Simulation summary

crystal & symmetry & case & method & remark & result & expt. \\
\hline
ordered BaS0.5Te0.5 & Pmmn & - & r2SCAN & - & ρ 4.689 g cm⁻³; mean nearest-neighbor separation 3.265 Å; a 4.721 Å; unit cell dimension b 6.804 Å; lattice parameter c 9.576 Å; average distance between S and its 6 nearest neighbours 3.288 Å & - \\
NbGa(001) surface & I4_1/amd & thickness t = 4.9 Å & TM & - & electronic DOS in a window of about ±0.2 eV centered on the Fermi energy 0.374 states/eV per atom & - \\
AgC2O2 & P21/c & - & HSE06 & - & calculated widest DOS gap near the Fermi level EF 3.101 eV; calculated E_gap (HOMO-LUMO) 3.101 eV & - \\
NaH4O2I & P-1 & Se incorporated on the I sublattice, 1-in-6 replacement & HSE06 & - & a 5.985 Å; unit cell dimension b 7.197 Å; lattice parameter c 7.051 Å; avg. dopant–NN distance (4 neighbors) 2.576 Å; change in cell volume per atom -2.017 % & - \\
D03 Fe3Ga & Fm-3m & - & PBEsol & - & a 5.667 Å & a = 5.812 Å \\
Ni2Sn2Sb & P-1 & - & HISS & - & electronic DOS in a window of about ±0.4 eV centered on the Fermi energy 0.303 states/eV per atom & - \\
La2PtZn3Ga4 & P-4m2 & neutral interstitial Ga, calculated in a cell of 30 atoms & r2SCAN & - & greatest distance moved by any host atom 1.199 Å & - \\
PdAuAg4(100) surface & C2/m & thickness t = 12.8 Å & r²SCAN+SOC & doubtful & work function φ 4.21 eV & - \\
Ag2ZnSiO4 & Pc & - & HSE06 & - & formation enthalpy -1.55 eV atom⁻¹ & - \\
YTaGe & I4/mmm & - & HSE06 & - & electronic DOS in a window of about ±0.4 eV centered on the Fermi energy 0.672 states/eV per atom & - \\
SrCuO6I & P312 & - & PBEsol & - & net spin moment 0.22 μ_B/atom & - \\
MgY3Sc3Se8 & R-3m & - & r²SCAN+D3(BJ)-ATM & - & electronic DOS in a window of about ±0.4 eV centered on the Fermi energy 0.296 states/eV per atom & - \\
Mg2BiPO6 & Cmcm & Ge substituting for P, 1 in 4 & optB88-vdW & - & M_tot per cell 1 μB; maximum spin magnetic moment on a single atom 0.512 μB & - \\
YPdNiIn & F-43m & (110) surface, 4.6 Å film & N12 & - & electronic DOS in a window of about ±0.2 eV centered on the Fermi energy 0.531 states/eV per atom & - \\
TiCu2 & Fd-3m & - & LDA & - & electronic DOS in a window of about ±0.4 eV centered on the Fermi energy 1.205 states/eV per atom; electron spin polarization in an energy window around EF 32.63 %; maximum spin magnetic moment on a single atom 1.204 μB & - \\
CaNiGa4(001) surface & Pmma & thickness t = 6.8 Å & PET-OMat-S (machine-learned potential) & - & surface energy per unit area 0.58 J/m² & - \\